| formula | symmetry | system | method | remark | result | experiment |
|---|---|---|---|---|---|---|
| YCr2Ge2 | I4/mmm | at 7.5 GPa | CHGNet 0.3.0 (machine-learned potential) | - | cell volume per atom 15.7 A^3/atom | - |
| HfCuGa2 | Cmcm | - | LDA | - | cell volume per atom 15.0 A^3/atom | - |
| Se6TlU2 | No. 71 | +1.2% biaxial strain in the (001) plane | PBEsol | - | electronic density of states near the Fermi level (within about 0.2 eV) 1.504 states/eV per atom; spin polarisation of the electronic states near the Fermi level 92.03 %; largest single-site spin moment (m_max) 1.700 μB; energy relative to the unstrained structure 3.001 meV/atom; ⟨σ∥⟩ (tension positive) 1.410 GPa | - |
| MoO4Sr | No. 140 | - | r²SCAN | - | density ρ 4.704 g/cm^3; mean distance to the closest neighbouring atom 1.921 Å; lattice parameter along the a axis 5.785 Å; unit-cell parameter c 10.45 Å; mean distance d_avg of the 2 nearest atoms from the Sr site 2.611 Å | MoO4Sr (tetragonal, I41/a): density 4.701 g/cm³ (298 K) |
| SrLiAs | P63/mmc | - | PET-OMAD-S (machine-learned potential) | - | second-order elastic constant C44 34.98 GPa; polycrystalline Poisson's ratio ν (Hill average) 0.178; polycrystalline longitudinal sound velocity 4.531 km/s; aggregate shear-wave velocity VS 2.836 km/s; Debye temperature derived from elastic moduli 326.7 K | - |
| F7PSi | No. 2 | - | r2SCAN+rVV10 | - | VRH shear modulus G 7.54 GPa; polycrystalline Young's modulus (Hill) 18.50 GPa; polycrystalline Poisson's ratio ν (Hill average) 0.227 | - |
| PdScTi | No. 189 | on the lattice of ScTiNi | BEEF-vdW | - | electronic density of states near the Fermi level (within about 0.2 eV) 0.856 states/eV per atom | - |
| AsB4P2Sb | No. 6 | +1.5% shear strain between [010] and [001] | TASK | - | harmonic mean of the directional hole effective masses 0.289 m_e | - |
| Ge2Ni | No. 12 | - | PET-OMat-S (machine-learned potential) | - | cell volume per atom 15.5 A^3/atom | - |
| WNb2S6 | P-6m2 | at 0.5 GPa | rev-vdW-DF2 | - | electronic density of states near the Fermi level (within about 0.2 eV) 0.583 states/eV per atom | - |
| CGe2Ni2Y2 | No. 12 | - | PET-MAD-S 1.6 (machine-learned potential) | - | cell volume per atom 16.1 A^3/atom | - |
| hexagonal close-packed Li | - | - | LDA | - | bulk modulus B0 16 GPa | Li (Im-3m): bulk modulus 11.6 GPa (isothermal) |
| O6SrTa2 | No. 12 | +0.5% biaxial strain in the (100) plane | PBE0 | - | theoretical direct band gap 6.482 eV | unstrained O6SrTa2 (orthorhombic, Pnma): band gap 4.4 eV |
| Ir2NiPt | No. 63 | - | PBEsol | - | cell volume per atom 13.5 A^3/atom | - |
| AgPt | No. 221 | - | EAM (force field) | - | cell volume per atom 16.0 A^3/atom | - |
| Al4BaO7 | No. 15 | +2.4% uniaxial strain along [001] | r²SCAN | doubtful | harmonic mean of the directional hole effective masses 1.996 m_e | - |
| SrGe2Te3 | Immm | - | LDA | - | theoretical VBM–CBM gap 0.72 eV | - |
| GaHgVZn | No. 51 | - | r²SCAN | - | theoretical VBM–CBM gap 0.00 eV | - |
| Ag2Al2Sr | No. 129 | - | r2SCAN+rVV10+SOC | - | E_form -0.25 eV per atom | - |
| CoIr2PdSi2 | No. 156 | -1% biaxial strain in the (0001) plane | r2SCAN+rVV10 | - | net magnetic moment μ 0.18 μB per atom | - |
| CdPbSeTe | No. 129 | on the lattice of CdHgSeTe | r²SCAN | - | electronic density of states near the Fermi level (within about 0.2 eV) 0.182 states/eV per atom | - |
| ordered NiGe0.5Si0.5 | No. 11 | +1% biaxial strain in the (001) plane | LAK | - | theoretical VBM–CBM gap 0.00 eV | - |
| TaWN2 | Imm2 | - | r2SCAN+SOC | - | electronic density of states near the Fermi level (within about 0.2 eV) 0.346 states/eV per atom | - |
| PbRhSc | No. 62 | - | MACE-MPA-0 (machine-learned potential) | - | VRH shear modulus G 22.36 GPa; polycrystalline Young's modulus (Hill) 61.21 GPa; polycrystalline Poisson's ratio ν (Hill average) 0.369; polycrystalline longitudinal sound velocity 3.385 km/s; aggregate shear-wave velocity VS 1.542 km/s; Debye temperature derived from elastic moduli 187.9 K | - |
| ordered Bi2Se0.5Te2.5 | No. 44 | - | SevenNet-l3i5 (machine-learned potential) | - | E_form -0.11 eV per atom | - |
| Re6SiV5 | No. 65 | - | MACE-MPA-0 (machine-learned potential) | - | VRH shear modulus G 124.0 GPa; polycrystalline Young's modulus (Hill) 330.5 GPa; polycrystalline Poisson's ratio ν (Hill average) 0.333; polycrystalline longitudinal sound velocity 5.952 km/s; aggregate shear-wave velocity VS 2.978 km/s; Debye temperature derived from elastic moduli 414.1 K | - |
| Ti4P5 | I4/m | - | r²SCAN | - | electronic density of states near the Fermi level (within about 0.2 eV) 0.346 states/eV per atom | - |
| Ba2IrS6 | No. 225 | - | SCAN | doubtful: it includes the strain energy of another functional's geometry | E_form -0.92 eV per atom | - |
| rhombohedral BN | - | at 6 GPa | BEEF-vdW | - | theoretical VBM–CBM gap 4.12 eV | BN (3-layer polytype, R3m) at ambient pressure: optical gap 5.95 eV (8 K, micro-photoluminescence) |
| Co3FeZn4 | No. 123 | -1.5% biaxial strain in the (001) plane | r²SCAN | - | lattice strain Δd/d0 of the (001) planes 1.711 % | - |
| C4H6N2S3 | P21/c | - | HSE06+D3 | - | theoretical VBM–CBM gap 3.75 eV | - |
| Ag2SeSrTe | No. 156 | -3% biaxial strain in the (10-10) plane | PET-OMAD-S (machine-learned potential) | - | energy relative to the unstrained structure 10.88 meV/atom; ⟨σ∥⟩ (tension positive) -2.263 GPa | - |